| Compound | Space group | Case | Functional | Result | experiment |
|---|---|---|---|---|---|
| TaGa2Al | P4/mmm | (111) surface | r²SCAN | E_surf 0.37 J/m^2 | - |
| BaNiPdGe2 | I-4m2 | - | revTPSS | magnetic moment per atom 0.00 μB per atom | - |
| Zn₂SnSiN₄ | Pc, No. 7 | (100) surface plane | r²SCAN+rVV10 | E_surf 2.11 J/m^2 | - |
| zinc hexafluorosilicate | R3̄, No. 148 | (011̄2) surface plane | HSE06, as a correction to r²SCAN+rVV10 | HSE06 depth of the valence band maximum below the vacuum level 11.86 eV; electron affinity χ of the lowest-energy surface calculated with HSE06 3.24 eV | - |
| intermetallic MgNi | P4/nmm, No. 129 | - | r²SCAN | crystallographic density D_x 4.59 g/cc; atomisation energy per atom 3.16 eV per atom; density of states at the Fermi energy 0.742 per eV per atom | - |
| PbHfO3 | Pbam | - | r²SCAN | average volume per atom 14.1 Å³/atom | volume 14.12 Å³/atom (diffraction) |
| indium rhenium oxide InReO₄ | C2/c, No. 15 | - | r²SCAN | average volume per atom 17.5 Å³/atom | - |
| CsRb(SH)(SeH) | P2₁, No. 4 | - | r²SCAN+rVV10 | incompressibility 12 GPa | - |
| Ag₂Hg₂SiSe₂S₃ | C2, No. 5 | - | r²SCAN | E_f -0.34 eV per atom | - |
| KNaCaY2ZrSb2TeBr2 | P4/nmm | - | DFT-LDA | modulus of rigidity (G) 22 GPa; elastic modulus 57 GPa | - |
| AcBO₃ | Pnma, No. 62 | - | r²SCAN | magnetic moment per atom 0.00 μB per atom | - |
| Pd₆Si₂As | P6̄2m, No. 189 | - | r²SCAN | modulus of rigidity (G) 39 GPa; elastic modulus 109 GPa | - |
| C14 HfAl2 | P63/mmc | (11-23) surface | r²SCAN | E_surf 1.92 J/m^2 | - |
| LiGa₂PN₄ | I4̄, No. 82 | (110) surface plane | r²SCAN | IP 4.78 eV | - |
| actinium iron silicide AcFe₉Si₄ | I4/mcm, No. 140 | - | r²SCAN | modulus of rigidity (G) 66 GPa; elastic modulus 166 GPa | - |
| LiMgCdGaO₄ | P2/m, No. 10 | - | r²SCAN | crystallographic density D_x 5.63 g/cc; ΔE vs. competing phases 83 meV/atom; atomisation energy per atom 4.39 eV per atom | - |
| W₆PoSe₅S₆ | C2/m, No. 12 | - | r²SCAN+D4 | modulus of rigidity (G) 36 GPa; elastic modulus 87 GPa | - |
| Be3ScN3 | P63/mmc | compare: mixture | RPBE | RPBE band gap 1.33 eV | - |
| La₄PoTe₅ | Pmc2₁, No. 26 | - | HSE | theoretical band gap 0.54 eV | - |
| intermetallic PtAl₃ | Cmcm, No. 63 | - | r²SCAN | E_f -0.72 eV per atom | - |
| cesium thorium iodide CsTh₂I₅ | P1̄, No. 2 | - | HSE | theoretical direct band gap 0.64 eV | - |
| CaTa2O6 | Pbcn | - | HSE | theoretical direct band gap 6.08 eV | - |
| CaV2O6 | C2/m | - | HSE | theoretical band gap 4.44 eV | - |
| zirconium gold nitride Zr₂AuN | Cmcm, No. 63 | - | r²SCAN | average volume per atom 16.0 Å³/atom | - |